Calculated properties

As measured, Na2O (Fm-3m) has a volume of 14.25 Å³/atom (diffraction). LDA gives Na2O (space group Fm-3m) a mean atomic volume of 13.2 Å3/atom.
B3LYP predicts that α-CaB4O7 has a mean atomic volume of 10.2 Å3/atom.